Th2CaCN2 (space group P-3m1) | r2SCAN | volume 18 Å³ per atom
WAlKO5 (space group Cc) | r2SCAN | volume 13 Å³ per atom
Bi2IrSe4Cl (space group C2/m) | optB86b-vdW | volume 24 Å³ per atom
PtLu5Te4 (space group I4/m) | r2SCAN+rVV10 | volume 27 Å³ per atom
palladium hydride (space group F-43m) | r2SCAN | volume 9 Å³ per atom [experimental value: PdH (Fm-3m): volume 8.52 Å³/atom (diffraction)]
H2F5NO (space group Pm) | optB86b-vdW | volume 12 Å³ per atom
In2YTe (space group P4/mmm) | r2SCAN+rVV10 | volume 28 Å³ per atom
dilead oxycarbonate (space group C2/m) | r2SCAN+rVV10 | volume 15 Å³ per atom [experimental value: Pb2O(CO3) (P212121): volume 15.43 Å³/atom (diffraction)]
GaPBr4Cl4 (space group I-4) | r2SCAN+rVV10 | volume 31 Å³ per atom
Be4ZnSeS4 (space group Imm2) | HSE06 | volume 16 Å³ per atom
NaYO2 (space group P63/mmc) | HSE06 | volume 14 Å³ per atom [experimental value: NaYO2 (C2/c): volume 13.62 Å³/atom (diffraction)]
Mg3Pd2Bi (space group P4/mmm) | r2SCAN | volume 19 Å³ per atom
TlInSe2 (space group R3m) | r2SCAN+rVV10 | volume 27 Å³ per atom [experimental value: TlInSe2 (I4/mcm): volume 27.90 Å³/atom (diffraction)]
AlAcO3 (space group Pm-3m) | HSE06 | volume 11 Å³ per atom
YRu2P2 (space group I4/mmm) | r2SCAN | volume 16 Å³ per atom
PtSe (space group P42/mmc) | r2SCAN | volume 22 Å³ per atom